DFT results

Ga2TiS4 (P-3m1) was studied in r²SCAN+rVV10, where its average volume per atom equals 20.3 Å^3/atom.

Ga2MoO6 (P63/mcm) was studied in DFT (r2SCAN), where its average volume per atom equals 10.1 Å^3/atom.

Within DFT (r2SCAN), TiB2C2 (Pnnm) is found to have an average volume per atom of 7.7 Å^3/atom.

Within DFT (r2SCAN), Ge₃N₄ (Fddd, No. 70) is found to have an average volume per atom of 14.3 Å^3/atom.

Within DFT (r2SCAN), Ba₂Sb₂Te₅ (Pnma, No. 62) is found to have an average volume per atom of 36.8 Å^3/atom.

Si₂ON₂ (Cmc2₁, No. 36) was studied in DFT (r2SCAN), where its average volume per atom equals 11.9 Å^3/atom. In the lab, it shows a volume of 11.81 Å³/atom (diffraction).

Li₂Ti₂NbN₅ (C2/m, No. 12) (spin-paired calculation) was studied in DFT (r2SCAN), where its average volume per atom equals 9.7 Å^3/atom.

Mg₃MoN₄ (P1, No. 1) was studied in DFT (r2SCAN), where its average volume per atom equals 10.2 Å^3/atom.

CuMg₃SbF₅ (P2₁, No. 4) was studied in r²SCAN+rVV10, where its average volume per atom equals 13.1 Å^3/atom.

Within DFT (r2SCAN), LaZrO2 (P21212) is found to have an average volume per atom of 17.9 Å^3/atom.

Within r²SCAN+rVV10, BiSi2Se6 (C2) is found to have an average volume per atom of 28.7 Å^3/atom.

SiCO₄ (P2/c, No. 13) was studied in r²SCAN+rVV10, where its average volume per atom equals 13.9 Å^3/atom.

Within DFT (r2SCAN), HfV₆Rh (Pm, No. 6) is found to have an average volume per atom of 14.6 Å^3/atom.

Within DFT (r2SCAN), MgPtAl (P6₃/mmc, No. 194) is found to have an average volume per atom of 15.9 Å^3/atom.

Within DFT (r2SCAN), ZrB₃ (P3̄m1, No. 164) is found to have an average volume per atom of 9.6 Å^3/atom.

Within DFT (r2SCAN), AlSi₆ (P3̄m1, No. 164) is found to have an average volume per atom of 20.2 Å^3/atom.

Pa₂CoAl₃ (P6₃/mmc, No. 194) was studied in DFT (r2SCAN), where its average volume per atom equals 18.2 Å^3/atom.

Within DFT (r2SCAN), GaRuO4 (Cmmm) is found to have an average volume per atom of 10.4 Å^3/atom.

Within DFT (r2SCAN), NaCoC (Cmce, No. 64) is found to have an average volume per atom of 14.0 Å^3/atom.

Within DFT (r2SCAN), Fe₈CoP (P6₃/mmc, No. 194) is found to have an average volume per atom of 11.6 Å^3/atom.

Within DFT (r2SCAN), Al3TiO6 (R32) is found to have an average volume per atom of 9.0 Å^3/atom.

Ba₂Al₂Te₅ (R3̄m, No. 166) was studied in DFT (r2SCAN), where its average volume per atom equals 38.3 Å^3/atom.

NiSi₂Se₅F (P1̄, No. 2) was studied in r²SCAN+rVV10, where its average volume per atom equals 22.9 Å^3/atom.

Within r²SCAN+rVV10, NbCo₃P₂ (P2₁/m, No. 11) is found to have an average volume per atom of 11.6 Å^3/atom.

TbMn₄Fe₈ (Fmm2, No. 42) was studied in DFT (r2SCAN), where its average volume per atom equals 13.8 Å^3/atom.

double perovskite Cs₂AgInF₆ (Fm3̄m, No. 225) was studied in HSEsol, where its average volume per atom equals 18.2 Å^3/atom.

YAu₂InSe₅ (P1̄, No. 2) was studied in r²SCAN+rVV10, where its average volume per atom equals 27.1 Å^3/atom.

Fe₂GeO₅ (Pmc2₁, No. 26) was studied in hybrid DFT (HSE06), where its average volume per atom equals 14.3 Å^3/atom.

Within DFT (r2SCAN), Ni₂Pd₃Cu₂Au (P4mm, No. 99) is found to have an average volume per atom of 13.4 Å^3/atom.

Within DFT (r2SCAN), Sc₃O₅ (P1̄, No. 2) is found to have an average volume per atom of 11.5 Å^3/atom.

Co₄Ni₇PtH (P4/mmm, No. 123) was studied in DFT (r2SCAN), where its average volume per atom equals 10.4 Å^3/atom.

ScAg₃GaBi₃ (P6₃/mmc, No. 194) was studied in r²SCAN+rVV10, where its average volume per atom equals 23.9 Å^3/atom.